Computed values

Formula & Space group & Case & Method & Remark & Result & experiment \\
\hline
zircon-type VLaO4 & - & - & GGA-PBEsol & - & V/N 15 Å³/atom & VLaO4 (P21/c): volume 13.91 Å³/atom (diffraction) \\
trigonal BiPtBaO6 & P312 & [11-20] axis strained by +1%, remaining dimensions unchanged & GGA-PBEsol & without LO-TO splitting & top zone-centre optical mode 626 1/cm & - \\
cubic BiZnSrNa & F-43m & - & r²SCAN & - & hole effective mass m_h* harmonically averaged over directions 0.203 mₑ & - \\
monoclinic ordered Ca0.2Ba0.8Se0.6S0.4 & Cm & cell parameters taken from CaPb4Se3S2 & sX-LDA & - & calculated smallest direct gap 2.097 eV & - \\
rhombohedral AuSr2P & R3m & - & PET-OMAD-S (machine-learned potential) & without LO-TO splitting & top zone-centre optical mode 218 1/cm & - \\
GeSi3 & R-3 & - & SG4 & - & density of states N(E) averaged over approximately E_F ± 0.2 eV 0.148 states/eV per atom & - \\
cubic Sc4PN3 & Pm-3m & - & HISS & - & Hill shear modulus 136.5 GPa; modulus of elasticity (Hill average) 323.8 GPa; maximum zone-centre phonon frequency ω_max of the modelled cell 554.5 1/cm; Voigt-Reuss-Hill Poisson ratio ν_VRH 0.186; speed of sound (longitudinal, polycrystalline) 9.438 km/s; v_t (polycrystal) 5.861 km/s & - \\
TiNi2In & Fm-3m & - & RPA@r2SCAN & - & E_form -0.4 eV per atom & formation enthalpy -114 kJ/mol, or -0.295 eV per atom (by high-temperature direct reaction calorimetry) \\